- tetragonal GeMg₂N₄Si in I4̄: LDA calculated largest gap near EF 3.438 eV, calculated ε(lowest unoccupied) − ε(highest occupied) 3.438 eV
- orthorhombic S₃SnSr in Pnma: PBE calculated largest gap near EF 0.721 eV, calculated ε(lowest unoccupied) − ε(highest occupied) 0.721 eV
- KPd2O3 in R-3m: PBEsol calculated largest gap near EF 0.323 eV, calculated ε(lowest unoccupied) − ε(highest occupied) 0.254 eV
- rhombohedral Mg₃O₅Zn₂ in R3̄m, P_O defect (site 3 of 3), sublattice concentration 1/20: PBE calculated largest gap near EF 1.134 eV, calculated ε(lowest unoccupied) − ε(highest occupied) 0.000 eV
- monoclinic Pb₅SSe₄ in C2/m, Al_Pb defect (site 1 of 3), sublattice concentration 1/15: PBEsol calculated largest gap near EF 0.470 eV, calculated ε(lowest unoccupied) − ε(highest occupied) 0.000 eV
- TaVO5 in Pmm2, N substituting for O (site 3 of 6), 10% N: r²SCAN calculated largest gap near EF 0.284 eV, calculated ε(lowest unoccupied) − ε(highest occupied) 0.000 eV
- β-N₄Si₃, Al_Si defect, 5.56% Al substitution: PBEsol (remark: doubtful: the moment doesn't fit the electron count, so bands are partly filled on this k-mesh) calculated largest gap near EF 4.126 eV, calculated ε(lowest unoccupied) − ε(highest occupied) 0.000 eV [measured: undoped N4Si3 (amorphous): band gap = 5.0 eV (298 K)]
- trigonal MgS₂Se₂Zn₃ in P3m1: PBE+D3 calculated largest gap near EF 1.557 eV, calculated ε(lowest unoccupied) − ε(highest occupied) 1.557 eV
- orthorhombic Hf₂O₈SiSn in Cmm2, Vac_O[0] defect (site 4 of 4), 24-atom simulation cell: HSE06@PBE calculated largest gap near EF 2.969 eV, calculated ε(lowest unoccupied) − ε(highest occupied) 2.969 eV
- rhombohedral CdHgS₄Zn₂ in R3m, Vac_Hg[0] defect, 32-atom simulation cell: AM05 calculated largest gap near EF 1.369 eV, calculated ε(lowest unoccupied) − ε(highest occupied) 0.000 eV
- monoclinic La₂O₇Si₂ in P2₁/m, Bi_Si defect (site 2 of 2), 12.5% Bi substitution: vdW-DF-cx calculated largest gap near EF 2.801 eV, calculated ε(lowest unoccupied) − ε(highest occupied) 0.620 eV
- orthorhombic InN₆Sc₅ in Cmmm, Vac_N[0] defect (site 1 of 4), 24-atom simulation cell: LAK calculated largest gap near EF 0.648 eV, calculated ε(lowest unoccupied) − ε(highest occupied) 0.000 eV
- rhombohedral Br₃Cr: HSE06 calculated largest gap near EF 2.908 eV, calculated ε(lowest unoccupied) − ε(highest occupied) 2.908 eV, maximum spin magnetic moment on a single atom 3.067 μ_B [measured: optical gap = 1.68 eV (4.2 K, optical absorption), ordered moment = 2.83 μB (rhombohedral BiI3 type, for Cr, polarized neutron diffraction)]
- trigonal Cl₅IMg₃ in P31m, Clᵢ[0] defect, 27-atom simulation cell: HSE06 calculated largest gap near EF 3.792 eV, calculated ε(lowest unoccupied) − ε(highest occupied) 1.906 eV, total magnetic moment per cell 1 μ_B, maximum spin magnetic moment on a single atom 0.441 μ_B
- half-Heusler AuScSn, Ag_Au defect, sublattice concentration 1/16: HSE06 calculated largest gap near EF 0.293 eV, calculated ε(lowest unoccupied) − ε(highest occupied) 0.293 eV
- triclinic AlGaN₂ in P1, C_N defect (site 3 of 6), sublattice concentration 1/12: PBEsol (remark: doubtful: it relaxed to a cell whose proportions differ from the given one's by over 8%) calculated largest gap near EF 2.343 eV, calculated ε(lowest unoccupied) − ε(highest occupied) 0.000 eV
- zinc-blende CSn: rSCAN calculated largest gap near EF 1.053 eV, calculated ε(lowest unoccupied) − ε(highest occupied) 1.053 eV
- MoS₂, Vac_Mo[0] defect in a sheet, +1.5% in-plane biaxial strain, 36-atom supercell: LDA calculated largest gap near EF 0.625 eV, calculated ε(lowest unoccupied) − ε(highest occupied) 0.077 eV
- monoclinic GeSi in Cc, Ga_Si defect (next to 1 Ge and 3 Si), sublattice concentration 1/16: LDA calculated largest gap near EF 0.281 eV, calculated ε(lowest unoccupied) − ε(highest occupied) 0.000 eV [measured: Si0.5Ge0.5 (alloy, amorphous): optical gap = 1.43 eV (film, hydrogenated a-Si,Ge:H, about 50 at.% Ge, magnetron sputtered, Tauc plot)]
- chalcopyrite InLiSe₂, Vac_Se[0] defect, 32-atom simulation cell: PBEsol calculated largest gap near EF 1.682 eV, calculated ε(lowest unoccupied) − ε(highest occupied) 1.682 eV [measured: undoped InLiSe2 (Pna21): band gap = 2.86 eV]
- rhombohedral AlCdInO₄ in R3m: HSE06@PBE calculated largest gap near EF 2.390 eV, calculated ε(lowest unoccupied) − ε(highest occupied) 2.390 eV
- cuprite (Cu₂O), Vac_O[0] defect, 24-atom simulation cell: PBE0 calculated largest gap near EF 2.891 eV, calculated ε(lowest unoccupied) − ε(highest occupied) 2.891 eV [measured: undoped Cu2O (cuprite, Pn-3m): band gap = 2.06 eV]
- InAlN2 in P3m1, neutral Al-on-In antisite, 36-atom cell: HSE06@PBE calculated largest gap near EF 2.229 eV, calculated ε(lowest unoccupied) − ε(highest occupied) 2.229 eV [measured: Al0.5In0.5N (alloy, wurtzite, P63mc): optical gap = 2.56 eV (film, sputtered on sapphire, degenerate n-type 10^20-10^21 cm-3, Burstein-Moss shifted)]
- orthorhombic HfO₈Ti₂Zr in Imm2: PBEsol calculated largest gap near EF 2.341 eV, calculated ε(lowest unoccupied) − ε(highest occupied) 2.341 eV